Relaxed structures from a DFT study of Co on Dy's site in Dy2O3 (Ia-3)

They can include metastable forms and reference structures, such as a clean host or a free molecule. Learned potentials proposed many of the starting structures, and made any amorphous part.

A periodic cell (CoDy31O48, charge +4), relaxed in DD-RSH-CAM with forces of up to 0.23 eV/Å left:
80
Lattice="0 0 -10.5989 0 10.5989 0 10.5989 0 0" pbc="T T T"
Dy 2.615 2.961 -10.566
Dy 10.593 5.297 -10.591
O 1.128 9.622 -10.077
O 9.252 10.267 -9.706
O 6.84 3.911 -9.556
O 3.835 1.368 -9.549
O 1.514 6.718 -9.518
O 9.698 1.022 -9.433
O 0.962 3.77 -9.216
O 6.292 6.776 -9.246
O 4.182 9.098 -9.185
O 6.708 1.072 -9.082
O 3.895 4.24 -9.106
O 9.207 6.584 -9.078
Dy 5.319 2.683 -8.286
Dy 0.048 7.927 -8.272
Dy 3.111 0.083 -7.879
Dy 2.319 5.293 -7.932
Dy 7.613 5.319 -7.937
Dy 8.142 0.057 -7.722
Dy 5.262 7.897 -7.575
Dy 0.078 2.662 -7.538
O 1.381 0.94 -6.85
O 9.248 4.247 -6.838
O 3.886 6.334 -6.759
O 9.522 9.124 -6.768
O 4.285 1.463 -6.664
O 6.36 3.82 -6.683
O 1.012 6.838 -6.687
O 6.621 9.523 -6.746
O 9.134 1.394 -6.356
O 1.485 3.882 -6.351
O 6.781 6.662 -6.343
O 3.773 9.227 -6.312
Dy 2.678 2.298 -5.275
Dy 7.934 3.001 -5.296
Dy 5.292 5.28 -5.292
Dy 10.588 5.287 -5.303
Dy 7.944 8.25 -5.299
Dy 0.035 10.569 -5.264
Dy 2.643 7.61 -5.244
Dy 5.285 10.557 -5.212
O 3.81 3.891 -4.257
O 6.824 1.342 -4.249
O 9.125 6.67 -4.233
O 1.486 9.205 -4.044
O 1.067 1.488 -3.933
O 9.545 3.807 -3.941
O 4.241 6.776 -3.921
O 6.391 9.081 -3.899
O 3.92 1.039 -3.753
O 6.673 4.246 -3.793
O 1.347 6.326 -3.794
O 9.248 9.516 -3.824
Dy 5.323 2.643 -2.98
Dy 10.524 7.866 -2.997
Dy 2.981 5.24 -2.663
Dy 8.289 5.259 -2.655
Dy 2.345 0.059 -2.614
Dy 7.658 10.568 -2.649
Dy 5.309 7.915 -2.354
Dy 0.004 2.689 -2.331
O 9.345 1.008 -1.451
O 1.357 4.255 -1.455
O 6.684 6.327 -1.482
O 3.912 9.497 -1.481
O 6.404 1.48 -1.366
O 4.219 3.725 -1.364
O 9.543 6.8 -1.341
O 3.85 6.598 -1.082
O 1.346 1.32 -0.986
O 9.101 3.908 -1.021
O 6.82 9.227 -1.005
O 0.891 9.279 -0.879
Co 10.587 0.27 -0.287
Dy 7.826 7.532 -0.086
Dy 5.311 0.01 0
Dy 7.925 2.269 -0.034
Dy 5.298 5.206 -0.015
Dy 2.859 8.143 -0.001

A periodic cell (CoDy31O48, charge +4, net moment 4 μB), relaxed in DD-RSH-CAM with forces of up to 0.24 eV/Å left:
80
Lattice="0 0 -10.5989 0 10.5989 0 10.5989 0 0" pbc="T T T"
Dy 5.311 0.003 -10.591
Dy 2.633 2.978 -10.576
Dy 10.589 5.296 -10.58
O 1.078 9.534 -10.02
O 3.826 1.372 -9.56
O 6.841 3.905 -9.563
O 9.234 10.275 -9.621
O 1.517 6.696 -9.51
O 9.675 1.043 -9.334
O 0.967 3.756 -9.221
O 6.297 6.779 -9.247
O 4.181 9.097 -9.186
O 6.696 1.075 -9.079
O 3.903 4.247 -9.112
O 9.207 6.58 -9.075
Dy 5.314 2.682 -8.284
Dy 0.044 7.937 -8.278
Dy 3.1 0.081 -7.892
Dy 2.315 5.283 -7.93
Dy 7.613 5.316 -7.942
Dy 8.132 0.072 -7.695
Dy 5.26 7.897 -7.578
Dy 0.063 2.643 -7.547
O 1.376 0.932 -6.844
O 9.244 4.243 -6.844
O 3.884 6.332 -6.761
O 9.518 9.122 -6.752
O 4.274 1.461 -6.675
O 6.359 3.817 -6.684
O 1.015 6.841 -6.695
O 6.613 9.51 -6.744
O 1.472 3.875 -6.355
O 9.142 1.395 -6.315
O 6.783 6.656 -6.344
O 3.76 9.227 -6.319
Dy 2.676 2.304 -5.286
Dy 7.934 3.004 -5.296
Dy 5.29 5.281 -5.296
Dy 10.585 5.3 -5.32
Dy 7.942 8.248 -5.299
Dy 0.03 10.565 -5.251
Dy 2.642 7.604 -5.248
Dy 5.281 10.555 -5.233
O 6.811 1.344 -4.261
O 3.809 3.891 -4.259
O 9.123 6.671 -4.226
O 1.492 9.201 -4.041
O 1.075 1.491 -3.939
O 9.549 3.824 -3.949
O 4.245 6.78 -3.923
O 6.383 9.087 -3.901
O 3.926 1.039 -3.769
O 6.674 4.248 -3.792
O 1.345 6.32 -3.8
O 9.245 9.509 -3.807
Dy 5.323 2.645 -2.985
Dy 10.53 7.86 -2.989
Dy 2.988 5.253 -2.671
Dy 7.641 10.571 -2.67
Dy 2.375 0.055 -2.634
Dy 8.288 5.26 -2.647
Dy 0.028 2.732 -2.37
Dy 5.309 7.919 -2.348
O 9.353 1.023 -1.499
O 1.361 4.276 -1.46
O 6.69 6.336 -1.481
O 3.915 9.498 -1.48
O 6.403 1.477 -1.364
O 4.231 3.741 -1.37
O 9.539 6.793 -1.339
O 3.857 6.598 -1.085
O 1.409 1.346 -1.032
O 9.113 3.894 -1.026
O 6.825 9.228 -1.011
O 0.914 9.191 -0.841
Co 10.595 0.327 -0.341
Dy 7.835 7.54 -0.079
Dy 7.918 2.272 -0.023
Dy 5.308 5.217 -0.017
Dy 2.852 8.135 -0.001

A periodic cell (CoDy31O48, charge +3, net moment 3 μB), relaxed in DD-RSH-CAM with forces of up to 0.17 eV/Å left:
80
Lattice="0 0 -10.5989 0 10.5989 0 10.5989 0 0" pbc="T T T"
Dy 5.283 0 -10.596
Co 0.137 0.054 -10.581
Dy 2.654 2.942 -10.582
Dy 5.274 5.287 -10.59
Dy 2.677 8.294 -10.589
O 9.149 9.42 -9.838
O 3.821 1.359 -9.537
O 6.793 3.945 -9.537
O 1.508 6.711 -9.546
O 9.701 1.425 -9.385
O 1.136 9.728 -9.28
O 1.051 3.822 -9.243
O 6.335 6.809 -9.241
O 4.163 9.1 -9.224
O 6.698 1.053 -9.113
O 3.914 4.225 -9.109
O 9.237 6.458 -9.11
Dy 5.301 2.66 -8.267
Dy 0.06 7.896 -8.24
Dy 2.341 5.307 -7.957
Dy 2.958 0.039 -7.942
Dy 8.245 0 -7.92
Dy 7.613 5.325 -7.939
Dy 0.067 2.711 -7.61
Dy 5.27 7.943 -7.614
O 1.363 1.066 -6.788
O 9.252 4.264 -6.814
O 3.923 6.351 -6.784
O 9.527 9.114 -6.753
O 6.667 9.566 -6.809
O 4.233 1.484 -6.676
O 6.36 3.818 -6.672
O 1.05 6.808 -6.669
O 9.107 1.386 -6.482
O 1.501 3.923 -6.373
O 6.78 6.695 -6.356
O 3.779 9.245 -6.348
Dy 0 0.019 -5.32
Dy 5.304 0.006 -5.299
Dy 2.66 2.329 -5.293
Dy 7.954 2.978 -5.319
Dy 0.013 5.263 -5.285
Dy 5.309 5.302 -5.295
Dy 2.668 7.61 -5.278
Dy 7.923 8.294 -5.319
O 3.818 3.924 -4.251
O 9.102 6.67 -4.279
O 6.84 1.348 -4.238
O 1.483 9.232 -4.194
O 1.039 1.497 -3.906
O 9.569 3.752 -3.911
O 4.249 6.786 -3.91
O 6.362 9.119 -3.889
O 3.933 1.059 -3.797
O 6.696 4.243 -3.817
O 1.367 6.338 -3.8
O 9.223 9.586 -3.838
Dy 10.535 7.909 -3.086
Dy 5.33 2.663 -2.992
Dy 2.362 0.051 -2.722
Dy 8.298 5.261 -2.675
Dy 2.98 5.269 -2.648
Dy 7.623 10.544 -2.624
Dy 5.279 7.927 -2.312
Dy 10.591 2.597 -2.239
O 1.362 4.16 -1.497
O 6.678 6.326 -1.508
O 3.866 9.534 -1.496
O 6.396 1.481 -1.379
O 4.248 3.77 -1.362
O 9.611 6.811 -1.394
O 0.791 9.207 -1.263
O 9.37 0.888 -1.093
O 1.437 1.173 -0.95
O 9.099 3.904 -1.045
O 3.772 6.674 -1.033
O 6.791 9.214 -0.999
Dy 7.91 7.536 -0.07
Dy 7.871 2.345 0.001
Dy 0.017 5.3 -0.015

A periodic cell (CoDy31O48, charge +3, net moment 7 μB), relaxed in DD-RSH-CAM:
80
Lattice="0 0 -10.5989 0 10.5989 0 10.5989 0 0" pbc="T T T"
Dy 5.301 0.008 -10.59
Dy 2.646 2.954 -10.571
Dy 5.271 5.282 -10.598
Dy 2.695 8.292 -10.578
Co 0.166 0.099 -10.453
Dy 7.902 2.361 -10.537
O 9.152 9.386 -9.795
O 3.825 1.364 -9.549
O 6.811 3.933 -9.544
O 1.504 6.712 -9.546
O 9.683 1.372 -9.412
O 1.196 9.707 -9.254
O 1.045 3.83 -9.244
O 6.329 6.796 -9.246
O 4.187 9.107 -9.226
O 6.694 1.06 -9.097
O 3.917 4.231 -9.108
O 9.232 6.471 -9.108
Dy 5.293 2.662 -8.264
Dy 0.063 7.908 -8.238
Dy 2.963 0.041 -7.949
Dy 8.29 0.04 -7.919
Dy 2.336 5.297 -7.946
Dy 7.614 5.33 -7.935
Dy 0.032 2.653 -7.652
Dy 5.278 7.947 -7.613
O 1.362 1.048 -6.786
O 9.244 4.247 -6.834
O 3.918 6.359 -6.781
O 6.672 9.572 -6.82
O 4.229 1.493 -6.681
O 6.358 3.822 -6.678
O 1.048 6.816 -6.674
O 9.544 9.123 -6.738
O 9.112 1.383 -6.412
O 1.494 3.917 -6.379
O 6.783 6.693 -6.358
O 3.767 9.245 -6.359
Dy 0.006 0.02 -5.298
Dy 5.287 0.007 -5.324
Dy 2.655 2.336 -5.306
Dy 7.951 2.987 -5.318
Dy 0.007 5.264 -5.312
Dy 5.303 5.303 -5.3
Dy 2.661 7.619 -5.271
Dy 7.924 8.293 -5.337
O 6.805 1.354 -4.262
O 9.096 6.673 -4.279
O 3.82 3.922 -4.248
O 1.486 9.236 -4.146
O 1.051 1.511 -3.899
O 9.575 3.772 -3.918
O 4.242 6.785 -3.916
O 6.333 9.101 -3.924
O 3.93 1.058 -3.788
O 6.691 4.245 -3.817
O 1.356 6.336 -3.806
O 9.215 9.591 -3.814
Dy 10.527 7.904 -3.066
Dy 5.331 2.665 -2.989
Dy 2.36 0.074 -2.689
Dy 2.984 5.279 -2.659
Dy 8.293 5.263 -2.677
Dy 7.549 10.524 -2.688
Dy 0.037 2.666 -2.276
Dy 5.268 7.925 -2.315
O 1.369 4.199 -1.5
O 6.671 6.322 -1.509
O 3.866 9.542 -1.486
O 6.458 1.49 -1.37
O 4.241 3.767 -1.363
O 9.585 6.792 -1.389
O 9.409 0.709 -1.287
O 0.783 9.213 -1.219
O 9.115 3.865 -1.053
O 3.779 6.674 -1.035
O 6.772 9.207 -1.021
O 1.405 1.223 -0.933
Dy 7.895 7.543 -0.072
Dy 0.013 5.311 0

A periodic cell (CoDy31O48, charge +2, net moment 2 μB), relaxed in DD-RSH-CAM with forces of up to 0.17 eV/Å left:
80
Lattice="0 0 -10.5989 0 10.5989 0 10.5989 0 0" pbc="T T T"
Dy 7.912 2.321 -10.593
Co 0.009 10.341 -10.579
Dy 2.689 3.072 -10.538
O 9.205 9.277 -9.685
O 3.785 1.388 -9.602
O 6.804 3.933 -9.558
O 1.487 6.707 -9.562
O 9.683 1.417 -9.317
O 1.233 9.706 -9.265
O 1.04 3.844 -9.22
O 6.357 6.829 -9.24
O 4.184 9.125 -9.242
O 6.692 1.052 -9.117
O 3.926 4.272 -9.099
O 9.232 6.376 -9.117
Dy 5.308 2.661 -8.281
Dy 0.001 7.962 -8.325
Dy 2.951 0.037 -7.975
Dy 8.262 10.509 -7.982
Dy 2.309 5.344 -7.938
Dy 7.612 5.326 -7.95
Dy 0.076 2.712 -7.582
Dy 5.268 7.954 -7.627
O 1.373 1.063 -6.762
O 9.243 4.266 -6.798
O 3.919 6.36 -6.793
O 6.664 9.548 -6.817
O 4.236 1.496 -6.692
O 6.353 3.809 -6.688
O 1.039 6.818 -6.677
O 9.541 9.093 -6.696
O 9.103 1.374 -6.518
O 6.779 6.685 -6.355
O 3.774 9.25 -6.365
O 1.497 3.935 -6.337
Dy 5.296 0.003 -5.305
Dy 10.579 -0.001 -5.33
Dy 2.662 2.306 -5.273
Dy 7.944 2.973 -5.341
Dy 5.298 5.301 -5.308
Dy 10.594 5.326 -5.291
Dy 2.651 7.615 -5.297
Dy 7.934 8.284 -5.306
O 6.84 1.349 -4.246
O 3.817 3.918 -4.247
O 9.089 6.678 -4.25
O 1.48 9.231 -4.246
O 1.033 1.478 -3.856
O 9.555 3.765 -3.922
O 4.248 6.791 -3.928
O 6.366 9.128 -3.905
O 3.919 1.034 -3.791
O 6.681 4.233 -3.837
O 1.362 6.355 -3.779
O 9.232 9.583 -3.813
Dy 5.32 2.648 -2.995
Dy 10.567 7.952 -2.98
Dy 2.991 5.29 -2.661
Dy 8.265 5.295 -2.668
Dy 2.274 10.552 -2.694
Dy 7.635 10.552 -2.634
Dy 10.555 2.678 -2.309
Dy 5.28 7.949 -2.317
O 1.369 4.151 -1.503
O 6.666 6.357 -1.514
O 3.886 9.566 -1.51
O 6.438 1.497 -1.385
O 4.273 3.802 -1.362
O 9.548 6.766 -1.386
O 0.913 9.184 -1.318
O 9.517 0.895 -1.14
O 9.085 3.895 -1.065
O 3.773 6.681 -1.051
O 6.772 9.231 -1.045
O 1.442 1.19 -0.755
Dy 5.307 5.335 -0.005
Dy 10.585 5.311 -0.007
Dy 7.958 7.619 -0.033
Dy 2.616 8.32 -0.036
Dy 5.285 10.596 -0.015

A periodic cell (CoDy31O48, net moment 4 μB), relaxed in DD-RSH-CAM:
80
Lattice="0 0 -10.5989 0 10.5989 0 10.5989 0 0" pbc="T T T"
Dy 8.012 2.232 -10.59
Dy 2.626 2.966 -10.581
O 9.204 9.277 -9.687
O 3.836 1.379 -9.553
O 6.825 3.911 -9.565
O 1.496 6.704 -9.57
O 9.767 1.313 -9.355
O 1.045 3.829 -9.224
O 6.354 6.812 -9.239
O 4.209 9.106 -9.238
O 1.307 9.686 -9.199
O 6.721 1.031 -9.11
O 3.93 4.25 -9.094
O 9.232 6.382 -9.112
Dy 0.023 8.002 -8.355
Dy 5.326 2.651 -8.298
Dy 2.965 0.022 -7.974
Dy 2.306 5.32 -7.95
Dy 7.62 5.307 -7.965
Dy 8.355 10.554 -8.013
Dy 0.034 2.618 -7.643
Dy 5.284 7.954 -7.62
O 1.381 1.046 -6.767
O 9.243 4.235 -6.824
O 3.92 6.355 -6.787
O 6.682 9.553 -6.827
O 4.254 1.505 -6.673
O 6.355 3.81 -6.678
O 1.043 6.817 -6.68
O 9.566 9.096 -6.7
O 9.112 1.363 -6.416
O 1.497 3.92 -6.358
O 6.789 6.672 -6.358
O 3.781 9.239 -6.355
Dy -0.001 -0.001 -5.302
Dy 5.299 0 -5.303
Dy 2.654 2.308 -5.283
Dy 7.96 2.977 -5.322
Dy -0.001 5.299 -5.301
Dy 5.299 5.299 -5.301
Dy 2.636 7.622 -5.284
Dy 7.942 8.29 -5.319
O 6.816 1.359 -4.248
O 3.808 3.926 -4.247
O 9.1 6.678 -4.247
O 1.485 9.235 -4.187
O 1.029 1.502 -3.904
O 9.552 3.781 -3.924
O 4.24 6.789 -3.926
O 6.342 9.094 -3.931
O 3.915 1.044 -3.777
O 6.676 4.242 -3.817
O 1.354 6.364 -3.779
O 9.215 9.553 -3.837
Dy 5.311 2.644 -2.984
Dy 10.561 7.98 -2.96
Dy 8.29 5.279 -2.654
Dy 2.241 0.046 -2.591
Dy 2.977 5.29 -2.64
Dy 7.631 10.575 -2.63
Dy 5.271 7.947 -2.306
Dy 10.575 2.597 -2.249
O 1.364 4.217 -1.491
O 6.666 6.347 -1.509
O 3.875 9.566 -1.494
O 9.289 0.913 -1.405
O 6.388 1.493 -1.366
O 4.243 3.786 -1.364
O 9.552 6.768 -1.38
O 0.831 9.284 -1.249
O 6.759 9.219 -1.05
O 9.099 3.894 -1.034
O 3.77 6.687 -1.04
O 1.392 1.32 -0.915
Dy 5.298 0 -0.003
Co 10.597 0 -0.003
Dy 5.298 5.299 -0.002
Dy 10.597 5.299 -0.002
Dy 7.971 7.632 -0.024
Dy 2.585 8.366 -0.012

A periodic cell (CoDy31O48, charge -1, net moment 3 μB), relaxed in DD-RSH-CAM with forces of up to 0.15 eV/Å left:
80
Lattice="0 0 -10.5989 0 10.5989 0 10.5989 0 0" pbc="T T T"
Co 0.013 0.016 -10.594
O 3.822 1.388 -9.567
O 6.809 3.927 -9.575
O 1.496 6.696 -9.58
O 9.131 9.25 -9.622
O 9.617 1.46 -9.268
O 6.35 6.814 -9.252
O 1.047 3.833 -9.238
O 4.238 9.116 -9.248
O 1.343 9.63 -9.167
O 6.684 1.043 -9.119
O 3.931 4.265 -9.111
O 9.229 6.364 -9.125
Dy 0.007 8.016 -8.367
Dy 5.311 2.656 -8.313
Dy 2.963 0.016 -7.993
Dy 2.301 5.321 -7.968
Dy 7.613 5.31 -7.978
Dy 8.344 10.593 -8.024
Dy 0.005 2.633 -7.651
Dy 5.295 7.969 -7.634
O 1.376 1.058 -6.792
O 9.231 4.254 -6.825
O 3.926 6.361 -6.812
O 6.677 9.565 -6.829
O 4.252 1.513 -6.685
O 6.349 3.814 -6.688
O 1.039 6.82 -6.697
O 9.564 9.11 -6.7
O 9.107 1.377 -6.375
O 1.502 3.94 -6.361
O 6.791 6.678 -6.371
O 3.788 9.241 -6.372
Dy 5.297 0.008 -5.317
Dy 10.596 0.008 -5.315
Dy 2.646 2.313 -5.304
Dy 7.957 2.991 -5.322
Dy 5.296 5.308 -5.318
Dy 10.596 5.308 -5.317
Dy 2.635 7.624 -5.313
Dy 7.948 8.302 -5.331
O 6.804 1.373 -4.265
O 3.803 3.937 -4.264
O 9.088 6.673 -4.275
O 1.488 9.24 -4.263
O 6.339 9.1 -3.952
O 1.032 1.505 -3.931
O 9.554 3.795 -3.938
O 4.244 6.802 -3.947
O 3.916 1.049 -3.807
O 6.668 4.253 -3.823
O 1.361 6.361 -3.811
O 9.216 9.555 -3.841
Dy 5.299 2.644 -3.002
Dy 10.587 7.981 -2.982
Dy 2.979 5.306 -2.657
Dy 8.294 5.293 -2.666
Dy 2.247 0.02 -2.607
Dy 7.631 0.002 -2.642
Dy 10.585 2.6 -2.269
Dy 5.284 7.96 -2.322
O 9.238 1.007 -1.487
O 1.367 4.253 -1.506
O 6.664 6.35 -1.525
O 3.914 9.574 -1.516
O 6.351 1.5 -1.385
O 4.243 3.802 -1.385
O 9.547 6.783 -1.398
O 0.996 9.139 -1.377
O 3.786 6.687 -1.06
O 6.774 9.228 -1.068
O 1.456 1.36 -1.002
O 9.1 3.924 -1.049
Dy 5.297 0.008 -0.018
Dy 8.007 2.257 -0.006
Dy 2.623 2.976 -0.011
Dy 5.299 5.306 -0.02
Dy 10.597 5.308 -0.018
Dy 7.972 7.641 -0.025
Dy 2.591 8.355 -0.034

A periodic cell (CoDy31O48, charge -2, net moment 2 μB), relaxed in DD-RSH-CAM with forces of up to 0.12 eV/Å left:
80
Lattice="0 0 -10.5989 0 10.5989 0 10.5989 0 0" pbc="T T T"
Dy 7.966 7.623 -10.595
Dy 2.571 2.925 -10.504
Co 0.315 0.275 -10.327
O 3.934 1.382 -9.615
O 6.814 3.917 -9.567
O 1.501 6.695 -9.56
O 9.042 9.163 -9.478
O 9.586 1.443 -9.262
O 0.996 3.921 -9.208
O 6.336 6.788 -9.236
O 4.254 9.124 -9.23
O 6.713 1.034 -9.109
O 3.928 4.249 -9.081
O 9.225 6.333 -9.116
O 1.36 9.547 -9.114
Dy 5.334 2.642 -8.313
Dy 10.586 7.988 -8.33
Dy 2.936 0.089 -8.038
Dy 2.301 5.316 -7.952
Dy 7.626 5.288 -7.963
Dy 8.332 10.577 -7.986
Dy 0.107 2.549 -7.68
Dy 5.288 7.965 -7.623
O 9.249 4.231 -6.824
O 3.932 6.354 -6.793
O 6.675 9.547 -6.806
O 1.399 0.98 -6.672
O 4.266 1.512 -6.689
O 6.368 3.798 -6.676
O 1.044 6.794 -6.674
O 9.575 9.091 -6.645
O 9.143 1.368 -6.358
O 6.796 6.663 -6.355
O 3.788 9.236 -6.362
O 1.524 3.909 -6.347
Dy 2.658 2.284 -5.284
Dy 7.983 2.975 -5.321
Dy 0.003 5.28 -5.319
Dy 5.3 5.287 -5.308
Dy 2.644 7.618 -5.305
Dy 7.955 8.281 -5.308
Dy 5.288 10.589 -5.317
Dy 10.594 10.59 -5.265
O 6.805 1.36 -4.273
O 9.101 6.653 -4.269
O 3.815 3.918 -4.242
O 1.494 9.214 -4.242
O 6.334 9.082 -3.95
O 1.05 1.495 -3.903
O 9.56 3.798 -3.934
O 4.25 6.783 -3.932
O 3.933 1.033 -3.796
O 6.677 4.241 -3.816
O 1.373 6.332 -3.799
O 9.216 9.517 -3.798
Dy 5.307 2.633 -2.98
Dy 0.01 7.965 -2.957
Dy 8.291 5.29 -2.656
Dy 2.988 5.275 -2.627
Dy 2.271 10.588 -2.595
Dy 7.64 10.598 -2.644
Dy 10.595 2.62 -2.289
Dy 5.297 7.94 -2.316
O 9.191 1.116 -1.577
O 1.38 4.247 -1.469
O 6.656 6.323 -1.515
O 3.95 9.556 -1.503
O 6.354 1.477 -1.38
O 4.247 3.775 -1.361
O 9.531 6.798 -1.39
O 1.091 9.081 -1.385
O 6.808 9.202 -1.079
O 1.478 1.369 -1.048
O 9.107 3.948 -1.038
O 3.797 6.667 -1.044
Dy 8.02 2.255 -0.022
Dy 0.004 5.327 -0.015
Dy 5.293 5.273 -0.008
Dy 2.616 8.322 -0.007
Dy 5.339 10.578 -0.007

A periodic cell (CoDy31O48, charge -3, net moment 1 μB), relaxed in DD-RSH-CAM with forces of up to 0.11 eV/Å left:
80
Lattice="0 0 -10.5989 0 10.5989 0 10.5989 0 0" pbc="T T T"
Dy 7.939 7.61 -10.59
Dy 2.618 8.313 -10.585
Dy 2.584 2.948 -10.504
Co 1.048 0.25 -10.281
O 3.961 1.418 -9.615
O 6.787 3.916 -9.582
O 1.487 6.686 -9.554
O 8.895 9.081 -9.364
O 1.006 3.929 -9.207
O 6.315 6.767 -9.232
O 4.276 9.123 -9.228
O 6.672 1.016 -9.115
O 9.391 1.633 -9.132
O 3.921 4.258 -9.077
O 9.211 6.29 -9.127
O 1.375 9.447 -8.981
Dy 5.338 2.635 -8.32
Dy 10.537 7.975 -8.308
Dy 8.32 0.02 -7.989
Dy 2.95 0.098 -8.039
Dy 2.287 5.325 -7.954
Dy 7.622 5.262 -7.973
Dy 0.089 2.551 -7.691
Dy 5.3 7.976 -7.622
O 9.239 4.245 -6.802
O 3.937 6.354 -6.8
O 6.67 9.559 -6.788
O 1.402 0.983 -6.671
O 4.26 1.517 -6.686
O 6.362 3.793 -6.669
O 1.03 6.788 -6.671
O 9.568 9.094 -6.619
O 6.8 6.658 -6.364
O 3.79 9.232 -6.362
O 9.142 1.366 -6.291
O 1.531 3.919 -6.341
Dy 2.642 2.28 -5.28
Dy 7.986 2.975 -5.309
Dy 0 5.272 -5.323
Dy 5.301 5.289 -5.312
Dy 2.636 7.617 -5.322
Dy 7.95 8.287 -5.309
Dy 5.278 10.588 -5.324
Dy 10.593 10.595 -5.267
O 6.771 1.368 -4.288
O 3.808 3.926 -4.252
O 9.086 6.64 -4.281
O 1.494 9.209 -4.269
O 6.315 9.075 -3.963
O 1.051 1.49 -3.908
O 9.563 3.809 -3.93
O 4.245 6.784 -3.942
O 3.922 1.025 -3.806
O 6.667 4.242 -3.808
O 1.374 6.32 -3.816
O 9.207 9.51 -3.791
Dy 5.285 2.629 -2.987
Dy 0.006 7.943 -2.979
Dy 7.611 0.006 -2.661
Dy 8.29 5.292 -2.653
Dy 2.985 5.284 -2.63
Dy 2.285 10.555 -2.604
Dy 0.002 2.623 -2.291
Dy 5.296 7.938 -2.32
O 9.091 1.227 -1.71
O 1.385 4.274 -1.467
O 6.64 6.306 -1.519
O 1.164 8.95 -1.458
O 3.976 9.541 -1.528
O 6.298 1.467 -1.396
O 4.245 3.789 -1.369
O 9.518 6.804 -1.394
O 1.556 1.422 -1.134
O 6.807 9.197 -1.088
O 9.104 3.971 -1.039
O 3.8 6.666 -1.045
Dy 8.005 2.268 -0.038
Dy 0.003 5.327 -0.015
Dy 5.279 5.275 -0.008
Dy 5.327 10.584 -0.013

A periodic cell (CoDy31O48, charge -4, net moment 2 μB), relaxed in DD-RSH-CAM with forces of up to 0.14 eV/Å left:
80
Lattice="0 0 -10.5989 0 10.5989 0 10.5989 0 0" pbc="T T T"
Dy 5.272 5.264 -10.589
Dy 7.938 7.598 -10.58
Dy 2.576 2.936 -10.505
Co 1.046 0.242 -10.294
O 3.96 1.409 -9.617
O 6.777 3.902 -9.569
O 1.498 6.68 -9.565
O 8.893 9.08 -9.351
O 1.002 3.93 -9.211
O 6.304 6.765 -9.229
O 4.273 9.122 -9.232
O 6.661 1.005 -9.105
O 9.367 1.636 -9.126
O 3.912 4.236 -9.065
O 9.219 6.288 -9.129
O 1.38 9.435 -8.996
Dy 5.337 2.638 -8.301
Dy 10.533 7.973 -8.298
Dy 8.308 0.005 -7.97
Dy 2.941 0.094 -8.045
Dy 2.305 5.326 -7.953
Dy 7.626 5.254 -7.976
Dy 0.082 2.543 -7.7
Dy 5.304 7.974 -7.626
O 9.252 4.233 -6.813
O 3.954 6.367 -6.784
O 6.66 9.558 -6.773
O 1.396 0.98 -6.67
O 4.237 1.53 -6.694
O 6.373 3.809 -6.651
O 1.044 6.782 -6.687
O 9.557 9.075 -6.602
O 1.542 3.911 -6.364
O 6.828 6.673 -6.448
O 3.78 9.244 -6.373
O 9.14 1.359 -6.291
Dy 5.27 0.01 -5.331
Dy 2.644 2.299 -5.279
Dy 7.985 2.97 -5.305
Dy 0.018 5.266 -5.332
Dy 2.633 7.621 -5.328
Dy 10.575 10.582 -5.267
Dy 5.394 5.382 -5.218
Dy 7.882 8.236 -5.229
O 6.77 1.371 -4.298
O 9.201 6.657 -4.332
O 1.489 9.217 -4.275
O 3.822 3.944 -4.239
O 1.043 1.498 -3.914
O 9.563 3.825 -3.941
O 4.161 6.809 -3.926
O 6.264 9.188 -3.949
O 3.908 1.038 -3.815
O 6.684 4.157 -3.783
O 1.377 6.309 -3.818
O 9.196 9.51 -3.773
Dy 5.277 2.626 -2.983
Dy 0.017 7.943 -2.99
Dy 7.599 0.015 -2.662
Dy 8.241 5.372 -2.724
Dy 2.98 5.287 -2.631
Dy 2.3 10.549 -2.611
Dy 5.377 7.868 -2.37
Dy 10.582 2.641 -2.302
O 9.088 1.241 -1.71
O 1.378 4.27 -1.467
O 1.181 8.951 -1.46
O 3.995 9.527 -1.546
O 6.293 1.462 -1.388
O 4.231 3.777 -1.357
O 6.656 6.257 -1.408
O 9.519 6.821 -1.404
O 1.556 1.418 -1.148
O 6.824 9.185 -1.088
O 9.084 3.99 -1.05
O 3.817 6.654 -1.046
Dy 7.997 2.281 -0.043
Dy 10.588 5.326 -0.03
Dy 2.641 8.301 -0.008
Dy 5.326 10.565 -0.025
